{"compound": "Ag1 K1 Se1", "space_group": "P4/nmm, no. 129", "method": "DFT (r2SCAN)", "lattice constant a [Å]": 4.508, "lattice constant c [Å]": 7.693, "experiment": "a = 4.52, c = 7.59 Å (PbFCl type, X-ray diffraction)"}
{"compound": "monoclinic As2Te3", "system": "Ag_{Te} center (site 3 of 3), 1 of 18 replaced", "method": "rVV10", "computed gap between filled and empty levels [eV]": 0.000}
{"compound": "As1 Ca1 Mg2 Sb1(11-20)", "space_group": "P3m1, no. 156", "system": "film thickness 13.5 Å", "method": "hybrid DFT (HSE06)", "ionization potential [eV]": 4.66}
{"compound": "A15 Cr3Pt", "system": "Re_{Pt} center, Re doping level: 25%", "method": "r2SCAN+SOC", "density of states within about 0.4 eV of the Fermi level [states/eV per atom]": 1.197}
{"compound": "In3 N1 P2", "space_group": "Imm2, no. 44", "system": "S_{P} center, 1 of 10 replaced", "method": "hybrid DFT (HSE06)", "computed gap between filled and empty levels [eV]": 0.000}
{"compound": "Ag3 In1(001)", "space_group": "Pmmn, no. 59", "system": "film thickness 5.1 Å", "method": "DFT (PBEsol)", "work function [eV]": 4.42}
{"compound": "Al1 As3 Ga2", "space_group": "R3, no. 146", "system": "Sn_{Al} center (site 1 of 2), 1 of 8 replaced", "method": "MACE-MPA-0 (machine-learned potential)", "substitution energy [eV]": 0.96}
{"compound": "zinc blende CdSe", "method": "TASK", "computed widest gap near the Fermi level [eV]": 1.956, "computed gap between filled and empty levels [eV]": 1.956, "experiment": "band gap = 1.7 eV (zincblende, 300 K)"}
{"compound": "In2AlNAs2", "space_group": "I-4m2", "system": "(100) surface, 5.9 Å film", "method": "optPBE-vdW", "electron affinity [eV]": 4.79}
{"compound": "As1 Mn1 Rb1", "space_group": "P4/nmm, no. 129", "system": "Mn_{As} (q = 0) center, 24-atom simulation cell, with respect to the elemental phases", "method": "DFT (PBEsol)", "remark": "doubtful: this method may have relaxed the cell to another structure than the given one", "formation energy [eV]": 4.66}
{"compound": "Eu1 P1 Pd1(11-20)", "space_group": "P6_3/mmc, no. 194", "system": "film thickness 6.2 Å", "method": "HSE12", "remark": "doubtful", "density of states within about 0.2 eV of the Fermi level [states/eV per atom]": 0.300}
{"compound": "spinel Si3N4", "system": "Sb_{Si} center (4-fold site), Sb doping level: 16.7%", "method": "GFN1-xTB (tight binding)", "computed gap between filled and empty levels [eV]": 0.000}
{"compound": "C1 Sn1 Ti3(100)", "space_group": "P4/mbm, no. 127", "system": "film thickness 8.9 Å", "method": "r2SCAN+SOC", "surface energy [J/m2]": 2.07}
{"compound": "CmPd3", "space_group": "Pm-3m", "system": "neutral Cm vacancy, 32-atom cell", "method": "DFT (r2SCAN)", "spin polarisation near the Fermi level [%]": 0.12, "net spin moment of the cell [μB]": 7.484, "largest spin moment on one atom [μB]": 6.766}
{"compound": "2H delafossite AgAlO2", "system": "Re_{Al} center, 1 of 8 replaced", "method": "PBEsol+SOC", "remark": "doubtful: the moment doesn't fit the electron count, so bands are partly filled on this k-mesh", "computed widest gap near the Fermi level [eV]": 0.648, "computed gap between filled and empty levels [eV]": 0.000, "experiment": "undoped AgAlO2 (Pna21): band gap = 2.95 eV (powder)"}
{"compound": "Pd2 V3", "space_group": "I4/mmm, no. 139", "system": "W_{V} center (13-fold site), 1 of 15 replaced", "method": "PBEsol+DMFT", "largest lasting moment of a d shell in the paramagnet [μB]": 0.260, "largest instantaneous moment of a d shell [μB]": 1.931}
{"compound": "Zr2TiGaC", "space_group": "Cmcm", "method": "hybrid DFT (HSE06)", "volume [Å³/atom]": 16.6}
{"compound": "In3 La3 Ni1 Pt2(10-10)", "space_group": "P-62m, no. 189", "system": "film thickness 19.7 Å", "method": "DFT (r2SCAN)", "work function [eV]": 2.78}
{"compound": "SrLa4Te5", "space_group": "I4/mmm", "method": "DFT (PBEsol)", "volume [Å³/atom]": 33.1}
{"compound": "Au1 Ca1 Ga1 In1", "space_group": "C2/m, no. 12", "method": "hybrid DFT (HSE06)", "computed band gap [eV]": 0.00}
{"compound": "Be1 Te2 Zn1", "space_group": "Pna2_1, no. 33", "method": "DFT (r2SCAN)", "formation energy [eV/atom]": -0.50}
{"compound": "Pt6AuIn", "space_group": "P4/mmm", "method": "SOGGA", "density of states within about 0.4 eV of the Fermi level [states/eV per atom]": 0.842}
{"compound": "P6 Sc5 Zr1", "space_group": "C2/m, no. 12", "system": "Zr_{Sc} (q = 0) center (site 2 of 3), 36-atom simulation cell, with respect to the elemental phases", "method": "optB86b-vdW", "remark": "doubtful: it includes the strain energy of another functional's geometry", "formation energy [eV]": 0.19}
{"compound": "ordered Ba0.8Sr0.2Au", "space_group": "P4/mmm, no. 123", "system": "Cd_{Au} center (site 1 of 3), Cd doping level: 10%", "method": "rMS-RPBEl", "density of states within about 0.4 eV of the Fermi level [states/eV per atom]": 0.733}
{"compound": "Li4 O5 Se1(001)", "space_group": "C2/c, no. 15", "system": "film thickness 11.6 Å", "method": "hybrid DFT (HSE06)", "electron affinity [eV]": 1.76}
{"compound": "Ni3Fe", "space_group": "P4/mmm", "system": "(110) surface, 5.2 Å film", "method": "DFT (PBEsol)", "surface energy [J/m2]": 2.70}
{"compound": "Bi2 O6 U1(11-20)", "space_group": "P-3m1, no. 164", "system": "film thickness 7.7 Å", "method": "SOGGA", "remark": "doubtful: it includes the strain energy of another functional's geometry", "surface energy [J/m2]": 0.62}
{"compound": "Au6 Hf1 Pd2(001)", "space_group": "C2/m, no. 12", "system": "film thickness 12.3 Å", "method": "hybrid DFT (HSE06)", "remark": "doubtful: it includes the strain energy of another functional's geometry", "surface energy [J/m2]": 1.06}
{"compound": "LaCoC2", "space_group": "Cc", "system": "(010) surface, 13.5 Å film", "method": "DFT (r2SCAN)", "surface energy [J/m2]": 1.35}
{"compound": "Au1 N3 Ti4", "space_group": "P6_3/mmc, no. 194", "method": "PBEsol+DMFT", "largest lasting moment of a d shell in the paramagnet [μB]": 0.079, "largest instantaneous moment of a d shell [μB]": 1.527}
{"compound": "As6 Ga1 In6 N1", "space_group": "Cm, no. 8", "system": "In_{As} (q = 0) center (site 3 of 6), calculated in a cell of 42 atoms", "method": "DFT (r2SCAN)", "remark": "doubtful", "net spin moment of the cell [μB]": 0.444, "largest spin moment on one atom [μB]": 0.058}
{"compound": "Cl2 P1 Rh1", "system": "Si_{P} center in a sheet, 1 of 9 replaced", "method": "HSE03", "remark": "doubtful: the cell's symmetry or starting geometry may have kept it from a lower structure", "ionization potential [eV]": 7.13}